Calculated properties

HSE06@PBE gives ordered Si0.5Sn0.5 (space group Amm2) (remark: doubtful: the step to a band edge, which was taken from another method's bands, may not hold here) a computed energy gap of 0.79 eV.
LDA gives a (100)-oriented NNbTa surface (space group P4/nmm) (t_film = 6.2 Å) a computed energy gap of 0.00 eV.
PW91 predicts that O4SnTi (space group Pmmm) has a computed energy gap of 1.83 eV.
PBE gives a (0001)-oriented Pb2W surface (space group P6_222) (t_film = 5.1 Å) a computed energy gap of 0.00 eV.
HSE06 gives CuLaOS (space group P4/nmm) a computed energy gap of 2.91 eV. Experimentally, it has a band gap of 3.14 eV (tetragonal layered CuLaOS-type, powder, optical absorption edge).
optB86b-vdW predicts that a sheet of orthorhombic GeS (space group Pnma) (2 layers) has a computed energy gap of 1.41 eV. Experimentally, GeS (Pnma) has a band gap of 1.6 eV (nanostructure, 60 layers, absorption edge).
PBEsol predicts that a (100)-oriented ordered W0.5Mo0.5Si2 surface (space group C2/m) (t_film = 15.6 Å) has a computed energy gap of 0.00 eV.
WC predicts that hexagonal close-packed Ru has a computed energy gap of 0.00 eV. Experiment gives it a band gap of 0 eV (hexagonal, a metal, no gap).
r²SCAN predicts that zinc blende BiTl has a computed energy gap of 0.00 eV.
PBEsol predicts that ordered Sr0.5Ca0.5MgO4 (space group P-1) has a computed energy gap of 3.02 eV.
PW91 gives the (001) surface of TiGeSi (space group C2/c) (10.9 Å film) a computed energy gap of 0.00 eV.
PBE gives a (111)-oriented face-centered cubic Sn surface (t_film = 8.4 Å) a computed energy gap of 0.00 eV. When bulk Sn (α, Fd-3m) is measured, the band gap is 0.0 eV (0 K).